| Formula | Symmetry | experiment | Method | Volume per atom [Å³/atom] |
|---|---|---|---|---|
| CaSnO3 | Cmcm | CaSnO3 (Pm-3m): volume = 10.97 Å³/atom (diffraction) | r²SCAN | 12.2 |
| tetragonal LaRu2Al2B | P4/mmm, #123 | volume = 16.73 Å³/atom (295 K, diffraction) | r²SCAN | 16.8 |
| monoclinic PbBi2TeSe3 | P21/m, #11 | - | r2SCAN+rVV10 | 32.2 |
| monoclinic Hf8C3N2 | C2/m, #12 | - | r²SCAN | 14.8 |
| Ta2Be3 | Cmcm | - | r²SCAN | 12.1 |
| Tl2Cu2Hf3Se8 | C2/m | - | r2SCAN+rVV10 | 24.0 |
| monoclinic MgTeO4 | P21/c, #14 | - | HSEsol | 10.9 |
| PbGe3S4 | Pm | - | r2SCAN+rVV10 | 22.1 |